Q: What does DSH+SOC give for HfZrO4 (Pc)?
A: The calculated smallest valence-to-conduction band gap at the same k-point is 6.906 eV.

Task: estimate the B1WC result for Li2AgAuSnS4 (I222).
Answer: calculated smallest valence-to-conduction band gap at the same k-point 1.972 eV

Q: What does DFT (LDA) give for Si3Ge2Sn (I-4m2) (-2.4% uniaxial strain along [001]) (remark: doubtful: the gap is so narrow that the bands may be crossed or inverted)?
A: The calculated smallest valence-to-conduction band gap at the same k-point is 0.057 eV.

Task: estimate the LC-ωPBE result for defect stannite zinc selenogallate.
Answer: calculated smallest valence-to-conduction band gap at the same k-point 6.592 eV
In experiments on ZnGa2Se4 (I-42m), the band gap is 2.32 eV (defective stannite, single crystal, 298 K, optical absorption).

Q: What does GW (G0W0 from r2SCAN) give for sodium lithium tin fluoride (NaLiSnF6) (P312) (on the lattice of NaLiTiF6)?
A: The calculated smallest valence-to-conduction band gap at the same k-point is 10.04 eV.

Task: estimate the DFT-r2SCAN result for In3BP3Sb (Amm2).
Answer: calculated smallest valence-to-conduction band gap at the same k-point 0.558 eV

Task: estimate the WC result for CdSiF6 (R-3).
Answer: calculated smallest valence-to-conduction band gap at the same k-point 5.275 eV

Task: estimate the DFT-r2SCAN result for barium gallium vanadium oxide (Ba2GaVO6) (Fm-3m).
Answer: calculated smallest valence-to-conduction band gap at the same k-point 1.848 eV